Simulation summary

GGA-PBE gives Sr2HfO4 (strontium hafnium oxide) in Pbam, #55 a volume of 15 Å³ per atom.
GGA-PBE gives MnFeAl2F10 in C2/m a volume of 12 Å³ per atom.
As measured, Cu2GeSe3 (Cc) has a volume of 21.48 Å³/atom (293 K, diffraction). GGA-PBEsol predicts that orthorhombic Cu2GeSe3 in Imm2, #44 has a volume of 21 Å³ per atom.
PET-OMat-S (machine-learned potential) gives Mn2IrPt in C2/m (remark: not the ground state) a volume of 13 Å³ per atom.
PET-MAD-S 1.6 (machine-learned potential) predicts that Ir3Te2Se4 in Cm has a volume of 21 Å³ per atom.
When Cs2Pd3S4 (C2/m) is measured, the volume is 25.94 Å³/atom (diffraction). PET-MAD-S 1.6 (machine-learned potential) gives Cs2Pd3S4 in Fmmm a volume of 27 Å³ per atom.
rev-vdW-DF2 predicts that AlSe (aluminum selenide) in C2/m, #12 has a volume of 26 Å³ per atom.
PBE+D3(BJ) predicts that ordered Bi2S0.5Se0.5Te2 in C2/m, #12 has a volume of 31 Å³ per atom.
PBE+D3(BJ) predicts that SnMoS4 (tin molybdenum sulfide) in Pmmn, #59 has a volume of 20 Å³ per atom.
GGA-PBEsol gives ordered Sn0.5Si1.5GeN4 in Pm, #6 a volume of 12 Å³ per atom.
MACE-MPA-0 (machine-learned potential) predicts that NdMn6Si5Ge in P6mm has a volume of 14 Å³ per atom.
LDA predicts that Ge6Si3C in Cm, #8 has a volume of 19 Å³ per atom.
GGA-PBE gives AgBiAsI in R3m, #160 a volume of 29 Å³ per atom.
GGA-PBEsol predicts that HfTi2GeO8 in Pm, #6 has a volume of 17 Å³ per atom.
In the lab, AlAs (F-43m) shows a volume of 22.67 Å³/atom (diffraction). GGA-PBE predicts that zinc-blende AlAs in F-43m, #216 has a volume of 24 Å³ per atom.
GGA-PBE gives GeTiO4 in Cmmm, #65 a volume of 10 Å³ per atom.
AM05 predicts that CdZnNbVO7 in P1 has a volume of 14 Å³ per atom.
In experiments on Ge (Fd-3m), the volume is 22.63 Å³/atom (298 K, diffraction). PET-OMAD-S (machine-learned potential) predicts that R8 Ge in R-3, #148 has a volume of 20 Å³ per atom.
MACE-MPA-0+D3(BJ) (machine-learned potential) predicts that TiVO4 (titanium vanadium oxide) in Pmn2_1, #31 has a volume of 11 Å³ per atom.
GGA-PBEsol gives ordered Mg0.5Cd0.5S in P4/mmm, #123 a volume of 19 Å³ per atom.
PET-OMAD-S (machine-learned potential) predicts that Cu2AlN2I in I-4m2, #119 has a volume of 13 Å³ per atom.
GGA-PBEsol gives CoNi2Si6 (cobalt nickel silicide) in Immm, #71 a volume of 13 Å³ per atom.
MACE-MPA-0 (machine-learned potential) gives Sc2BiAlO6 (scandium bismuth aluminum oxide) in R-3, #148 a volume of 13 Å³ per atom.
GGA-PBE gives YInAl6O12 in P1 a volume of 11 Å³ per atom.
GFN1-xTB (tight binding) gives Ga4PAs2Sb in Pmm2 a volume of 25 Å³ per atom.
GGA-PBE predicts that PbSnS2 (lead tin sulfide) in R-3m, #166 has a volume of 26 Å³ per atom.
GGA-PBE gives InPbTe2 (indium lead telluride) in R-3m, #166 a volume of 33 Å³ per atom.
PET-OMat-S (machine-learned potential) gives intermetallic AuAg in R-3m, #166 a volume of 18 Å³ per atom.
In the lab, ZnF2 (P42/mnm) shows a volume of 11.56 Å³/atom (293 K, diffraction). GGA-PBEsol predicts that ZnF2 (zinc fluoride) in P6_222, #180 has a volume of 22 Å³ per atom.
In experiments on IrSn2 (Fm-3m), the volume is 21.22 Å³/atom (diffraction). MACE-MPA-0 (machine-learned potential) gives IrSn2 in Fm-3m a volume of 22 Å³ per atom.
GGA-PBE gives TiNbCN in R3m, #160 a volume of 10 Å³ per atom.
PET-MAD-S 1.6 (machine-learned potential) predicts that BaIn4 in I4/mmm has a volume of 30 Å³ per atom.